First-principles data

* NbTiTaN$_3$ (I4mm, No. 107): r2SCAN meta-GGA calculated density 9.761 g/cm3, average distance from each atom to its closest neighbor 2.134 Å, unit cell dimension a 3.081 Å, lattice constant c 13.04 Å, average Ta-site bond length (6 nearest neighbors) 2.178 Å
* Al$_5$Pt (P4/mmm, No. 123): r2SCAN meta-GGA calculated density 5.910 g/cm3, average distance from each atom to its closest neighbor 2.747 Å, unit cell dimension a 2.833 Å, lattice constant c 11.55 Å, average Pt-site bond length (12 nearest neighbors) 2.720 Å
* MoTi (Pm$\bar{3}$m, No. 221): DFT (PBEsol) calculated density 7.810 g/cm3, average distance from each atom to its closest neighbor 2.708 Å, unit cell dimension a 3.127 Å, average Ti-site bond length (8 nearest neighbors) 2.708 Å
* TcSi (P2$_1$3, No. 198): DFT (PBEsol) calculated density 7.916 g/cm3, average distance from each atom to its closest neighbor 2.380 Å, unit cell dimension a 4.728 Å, average Tc-site bond length (13 nearest neighbors) 2.705 Å; vs measured: density = 7.848 g/cm³ (X-ray), a = 4.755 Å
* α-boron suboxide: DFT (PBEsol) calculated density 2.631 g/cm3, average distance from each atom to its closest neighbor 1.575 Å, unit cell dimension a 5.371 Å, lattice constant c 12.26 Å, average O-site bond length (3 nearest neighbors) 1.487 Å; vs measured: density = 2.64 g/cm³ (B4C type, powder), a = 5.367, c = 12.325 Å
* rhombohedral GeSe (R3m): DFT (PBEsol) calculated density 5.753 g/cm3, average distance from each atom to its closest neighbor 2.661 Å, unit cell dimension a 3.917 Å, lattice constant c 9.877 Å, average Se-site bond length (6 nearest neighbors) 2.804 Å; vs measured: c = 10.01 Å (powder XRD); GeSe (orthorhombic, Pnma): density = 5.56 g/cm³
* Ga$_3$ScN$_4$ (Cm, No. 8): DFT (PBEsol) calculated density 5.330 g/cm3, average distance from each atom to its closest neighbor 1.961 Å, unit cell dimension a 11.91 Å, cell length b 3.258 Å, lattice constant c 5.657 Å, lattice parameter β (conventional cell) 118.3 deg
* AgFe (P4/mmm, No. 123): DFT (PBEsol) calculated density 9.574 g/cm3, average distance from each atom to its closest neighbor 2.667 Å, mean Ag–neighbor distance (12 nearest neighbors) 2.720 Å, mean Fe–neighbor distance (12 nearest neighbors) 2.720 Å
* KNa (Pm-3m): DFT (PBEsol) calculated density 0.991 g/cm3, average distance from each atom to its closest neighbor 4.073 Å, unit cell dimension a 4.704 Å, mean Na–neighbor distance (8 nearest neighbors) 4.073 Å, mean K–neighbor distance (8 nearest neighbors) 4.073 Å
* VHfN$_2$ (R3m, No. 160): DFT (PBEsol) calculated density 8.543 g/cm3, average distance from each atom to its closest neighbor 1.981 Å, unit cell dimension a 3.304 Å, lattice constant c 15.88 Å, average V-site bond length (4 nearest neighbors) 1.951 Å
* MgSiSe3 (R-3): DFT (PBEsol) calculated density 4.574 g/cm3, average distance from each atom to its closest neighbor 2.495 Å, unit cell dimension a 6.376 Å, lattice constant c 17.90 Å, average Se-site bond length (3 nearest neighbors) 2.517 Å
* VTaGe (P3m1, No. 156): DFT (PBEsol) calculated density 10.51 g/cm3, average distance from each atom to its closest neighbor 2.574 Å, unit cell dimension a 3.107 Å, lattice constant c 5.754 Å, average Ge-site bond length (6 nearest neighbors) 2.625 Å
* A15 SnV$_3$: DFT (PBEsol) calculated density 7.659 g/cm3, average distance from each atom to its closest neighbor 2.523 Å, unit cell dimension a 4.901 Å, average Sn-site bond length (12 nearest neighbors) 2.740 Å; vs measured: a = 4.96 Å (beta-W type, polycrystal, X-ray diffraction)
* ZnMgTe$_2$ (P3m1, No. 156): DFT (PBEsol) calculated density 4.673 g/cm3, average distance from each atom to its closest neighbor 2.672 Å, unit cell dimension a 4.401 Å, lattice constant c 7.305 Å, average Te-site bond length (4 nearest neighbors) 2.711 Å
* LuOF (lutetium oxyfluoride) (R$\bar{3}$m, No. 166): DFT (PBEsol) calculated density 9.424 g/cm3, average distance from each atom to its closest neighbor 2.269 Å, unit cell dimension a 3.716 Å, lattice constant c 18.56 Å, average Lu-site bond length (8 nearest neighbors) 2.300 Å; vs measured: a = 3.718, c = 18.52 Å (rhombohedral, hexagonal axes)
* RbCs$_2$Cl$_3$ (P$\bar{3}$m1, No. 164): DFT (PBEsol) calculated density 3.904 g/cm3, average distance from each atom to its closest neighbor 3.446 Å, unit cell dimension a 5.676 Å, lattice constant c 6.976 Å, mean Cs–neighbor distance (8 nearest neighbors) 3.487 Å, mean Rb–neighbor distance (8 nearest neighbors) 3.467 Å
* zinc-blende silicon carbide, +0.5% (001) biaxial strain: DFT (PBEsol) calculated density 3.183 g/cm3, average distance from each atom to its closest neighbor 1.894 Å, minimum first-shell distance around Si 1.894 Å, maximum distance from Si to its first-shell neighbors 1.894 Å, out-of-plane strain ε$_⊥$ for the (001) orientation -0.360 %; vs measured: unstrained SiC (3C, F-43m): density = 3.21 g/cm³
* La$_2$Se$_2$S (P$\bar{3}$m1, No. 164): r2SCAN meta-GGA calculated density 5.376 g/cm3, average distance from each atom to its closest neighbor 2.974 Å, unit cell dimension a 4.822 Å, lattice constant c 7.177 Å, average Se-site bond length (4 nearest neighbors) 2.952 Å
* perovskite potassium magnesium fluoride (Pm$\bar{3}$m, No. 221), +0.8% (001) biaxial strain: DFT (PBEsol) calculated density 3.107 g/cm3, average distance from each atom to its closest neighbor 2.165 Å, minimum first-shell distance around Mg 1.987 Å, maximum distance from Mg to its first-shell neighbors 2.012 Å, out-of-plane strain ε$_⊥$ for the (001) orientation -0.439 %; vs measured: unstrained KMgF3 (perovskite, Pm-3m): density = 3.15 g/cm³
* reidite-type hafnium silicate: DFT (PBEsol) calculated density 7.807 g/cm3, average distance from each atom to its closest neighbor 1.737 Å, unit cell dimension a 4.713 Å, lattice constant c 10.37 Å, average Hf-site bond length (8 nearest neighbors) 2.176 Å; vs measured: density = 7.76 g/cm³ (scheelite type), a = 4.719, c = 10.433 Å (scheelite type)
* BaSi$_2$ (barium disilicide) (R$\bar{3}$m, No. 166): DFT (PBEsol) calculated density 4.045 g/cm3, average distance from each atom to its closest neighbor 2.759 Å, unit cell dimension a 3.944 Å, lattice constant c 17.68 Å, average Ba-site bond length (8 nearest neighbors) 3.385 Å; vs measured: BaSi2 (orthorhombic BaSi2 type, Pnma): density = 3.54 g/cm³
* Ni$_2$LuYSb$_2$ (P$\bar{4}$m2, No. 115): DFT (PBEsol) calculated density 8.585 g/cm3, average distance from each atom to its closest neighbor 2.693 Å, mean Lu–neighbor distance (4 nearest neighbors) 2.684 Å, mean Y–neighbor distance (4 nearest neighbors) 2.710 Å
* CsCl-type cesium iodide (Pm$\bar{3}$m, No. 221): DFT (PBEsol) calculated density 4.723 g/cm3, average distance from each atom to its closest neighbor 3.900 Å, unit cell dimension a 4.504 Å, average I-site bond length (8 nearest neighbors) 3.900 Å; vs measured: density = 4.51 g/cm³ (cubic, 298 K), a = 4.56 Å (CsCl type)
* WSiAs (P4/nmm, No. 129): DFT (PBEsol) calculated density 10.43 g/cm3, average distance from each atom to its closest neighbor 2.556 Å, unit cell dimension a 3.455 Å, lattice constant c 7.650 Å, average W-site bond length (9 nearest neighbors) 2.634 Å
* RbK3I4 (Pm-3m): DFT (PBEsol) calculated density 3.301 g/cm3, average distance from each atom to its closest neighbor 3.548 Å, unit cell dimension a 7.097 Å, mean K–neighbor distance (6 nearest neighbors) 3.548 Å, mean Rb–neighbor distance (6 nearest neighbors) 3.548 Å
* ZrW2 (Fd-3m), +1% biaxial strain in the (110) plane: DFT (PBEsol) calculated density 13.86 g/cm3, average distance from each atom to its closest neighbor 2.826 Å, minimum first-shell distance around W 2.655 Å, maximum distance from W to its first-shell neighbors 2.706 Å, out-of-plane strain ε$_⊥$ for the (110) orientation -0.916 %; vs measured: unstrained ZrW2 (Cu2Mg type, Fd-3m): density = 14.31 g/cm³
* Mo$_3$Al (P4/mmm, No. 123): DFT (PBEsol) calculated density 8.628 g/cm3, average distance from each atom to its closest neighbor 2.706 Å, unit cell dimension a 3.244 Å, lattice constant c 5.757 Å, average Al-site bond length (8 nearest neighbors) 2.703 Å; vs measured: Mo3Al (Pm-3n): density = 8.2 g/cm³
* SrAg2Sn2 (I4/mmm): DFT (PBEsol) calculated density 7.229 g/cm3, average distance from each atom to its closest neighbor 2.914 Å, unit cell dimension a 4.654 Å, lattice constant c 11.47 Å, average Sn-site bond length (5 nearest neighbors) 2.761 Å; vs measured: a = 4.67, c = 11.73 Å (diffraction)
* cubic lithium antimonide, -1.6% (001) biaxial strain: r2SCAN meta-GGA calculated density 3.448 g/cm3, average distance from each atom to its closest neighbor 2.815 Å, minimum first-shell distance around Sb 2.815 Å, maximum distance from Sb to its first-shell neighbors 2.815 Å, out-of-plane strain ε$_⊥$ for the (001) orientation 1.784 %; vs measured: unstrained Li3Sb (β, Fm-3m): density = 3.29 g/cm³
* B$_3$P$_2$Sb (Imm2, No. 44): DFT (PBEsol) calculated density 4.470 g/cm3, average distance from each atom to its closest neighbor 1.994 Å, unit cell dimension a 3.349 Å, cell length b 10.06 Å, lattice constant c 4.766 Å, average B-site bond length (4 nearest neighbors) 2.064 Å
* HgSrO$_2$ (R$\bar{3}$m, No. 166): DFT (PBEsol) calculated density 6.686 g/cm3, average distance from each atom to its closest neighbor 2.096 Å, unit cell dimension a 3.817 Å, lattice constant c 18.91 Å, average Sr-site bond length (6 nearest neighbors) 2.505 Å
* Mo$_2$Nb (P$\bar{3}$m1, No. 164): DFT (PBEsol) calculated density 9.881 g/cm3, average distance from each atom to its closest neighbor 2.735 Å, unit cell dimension a 4.468 Å, lattice constant c 2.768 Å, average Nb-site bond length (8 nearest neighbors) 2.750 Å